Computed values

DFT-PBEsol gives antifluorite diberyllium carbide a lattice constant a of 4.311 Å. When it is measured, a = 4.33 Å (CaF2 type).
DFT-HSE06 predicts that rock-salt rubidium chloride (Fm3̄m, No. 225) has a lattice constant a of 6.659 Å. In the lab, it shows a = 6.58 Å (rock-salt, 298 K).
optB86b-vdW predicts that delafossite copper indium oxide has a lattice constant a of 3.322 Å and a lattice constant c of 17.441 Å. As measured, CuInO2 (R-3m) has a = 3.29, c = 17.39 Å (3-layer polytype, powder).
vdW-DF2 predicts that manganese thiophosphate (C2/m, No. 12) has a lattice constant a of 6.226 Å, a unit-cell parameter b of 10.786 Å, a lattice constant c of 7.009 Å and a beta of 107.13 degrees. In experiments on it, a = 6.08 Å (on the paper's own axes).
revTPSS gives pyrochlore neodymium zirconium oxide a lattice constant a of 10.709 Å. Measurements on Nd2Zr2O7 (Fd-3m) find a = 10.648 Å (pyrochlore).
rVV10 predicts that hexavanadium tridecaoxide (C2/m, No. 12) has a lattice constant a of 11.999 Å, a unit-cell parameter b of 3.694 Å, a lattice constant c of 10.250 Å and a beta of 100.76 degrees. Experimentally, it has a = 11.922, b = 3.68, c = 10.138 Å (on the paper's own axes).
DFT-r2SCAN predicts that GdIn₃ (Pm3̄m, No. 221) has a lattice constant a of 4.639 Å. Measurements on GdIn3 (Pm-3m) find a = 4.606 Å (powder, 297 K, X-ray diffraction).
revPBE gives C15 ZrFe₂ (Fd3̄m, No. 227) a lattice constant a of 7.081 Å. In experiments on it, a = 7.074 Å (C15 Laves, polycrystal, X-ray diffraction).
vdW-DF2 predicts that DyAs (Fm-3m) has a lattice constant a of 5.959 Å. Measurements on it find a = 5.78 Å (NaCl type).
vdW-DF2 gives Heusler Ru₂HfSn (Fm3̄m, No. 225) a lattice constant a of 6.595 Å.
DFT-r2SCAN predicts that BaLa₂ZnO₅ (I4/mcm, No. 140) has a lattice constant a of 6.905 Å and a lattice constant c of 11.588 Å. As measured, it has a = 6.91, c = 11.598 Å (tetragonal, x-ray powder Rietveld refinement).
DFT-PBEsol gives iridium disulphide (Pnma, No. 62) a lattice constant a of 19.721 Å. In the lab, it shows a = 19.791, b = 3.567, c = 5.624 Å (diffraction, on the paper's own axes).